Calculations on the (111) surface of Cu2O (Pn-3m) (7.4 Å film) with DFT-PBEsol yield a calculated lowest direct bandgap of 0.595 eV. In experiments on bulk Cu2O (cuprite, Pn-3m), the band gap is 2.17 eV.
Calculations on a neutral vacant potassium site in potassium tantalum niobium oxide (K₂TaNbO₆) (P4/mmm, no. 123) (30-site supercell, all Δμ = 0 relative to the elemental phases) with DFT-PBE (remark: doubtful: it includes the strain energy of another functional's geometry) yield a formation energy of 4.05 eV.